Simulation summary

LaPt in Cmcm, #63 by revTPSS => cell volume per atom 24.7 Å³/atom
chalcopyrite LiInTe2 in I-42d, #122 by rev-vdW-DF2 => cell volume per atom 33.5 Å³/atom
hexagonal WC in P-6m2, #187 by BLYP => cell volume per atom 10.9 Å³/atom [observed: volume = 10.38 Å³/atom (300 K, diffraction)]
hcp Hf by DFT-PBEsol => cell volume per atom 21.6 Å³/atom [observed: volume = 22.35 Å³/atom (diffraction)]
rock-salt ThC by r2SCAN-L => cell volume per atom 19.2 Å³/atom
Yb2Ni12P7 in P-6, #174 by BLYP => cell volume per atom 13.2 Å³/atom [observed: volume = 12.36 Å³/atom (diffraction)]
chalcopyrite CuGaTe2 in I-42d by DFT (LDA) => cell volume per atom 25.9 Å³/atom
cerussite (PbCO3) in Pnma, #62 by DFT (LDA) => cell volume per atom 12.7 Å³/atom [observed: volume = 13.54 Å³/atom (diffraction)]
Ba2BiInSe5 in Cmc21 by rev-vdW-DF2 => cell volume per atom 30.4 Å³/atom [observed: volume = 30.29 Å³/atom (293 K, diffraction)]
SrAuSi3 in I4mm, #107 by r2SCANh => cell volume per atom 19.3 Å³/atom
zinc-blende MnS by DFT-PBE => cell volume per atom 20.5 Å³/atom [observed: volume = 21.95 Å³/atom (diffraction)]
chalcopyrite CuAlSe2 in I-42d by DFT-PBE => cell volume per atom 22.2 Å³/atom [observed: volume = 21.54 Å³/atom (diffraction)]